Simulation summary

crystal, symmetry, case, theory, remark, result, measured
InSb3Se6, P21/m, -, r2SCAN+rVV10, -, "density-of-states mass of the electrons 0.66 mₑ; density-of-states mass of the holes 2.68 mₑ; electrons' least distance to the next band, among the states near their edge 0.35 eV; electron mass in the lightest direction 0.19 mₑ; electron mass in the heaviest direction 3.64 mₑ; distance from the electrons' edge to the other spin's 0.00 eV", -
Mg3Te2Se, Cc, -, r2SCAN+rVV10, -, volume 30.7 Å³ per atom, -
h-terbium indate, -, -, HSE06, 4f moments left out, net moment 0.00 μB per atom, -
AlB2-type zirconium diboride, -, -, r2SCAN, -, volume 10.3 Å³ per atom, volume = 10.18 Å³/atom (diffraction)
MgZn3S4, P-43m, -, "a calculation of effective masses (r2SCAN on HSE06's structure, without spin-orbit coupling)", -, holes' distance to the next band at their edge 0.00 eV, -
La3RhSe2, C2/m, spin-orbit: if heavy, anisotropic Eliashberg theory in r2SCAN, -, "superconducting temperature by anisotropic Eliashberg theory in r2SCAN, with any correction for spin-orbit coupling 0.3 K", -
ZnAlAsS, R3m, -, r2SCAN+rVV10, -, volume 21.1 Å³ per atom, -
Zn2SnSiP4, I-4, -, "full matrix elements in PBEsol, on HSE06's bands", -, hole mobility from full matrix elements 230 cm²/(V s), -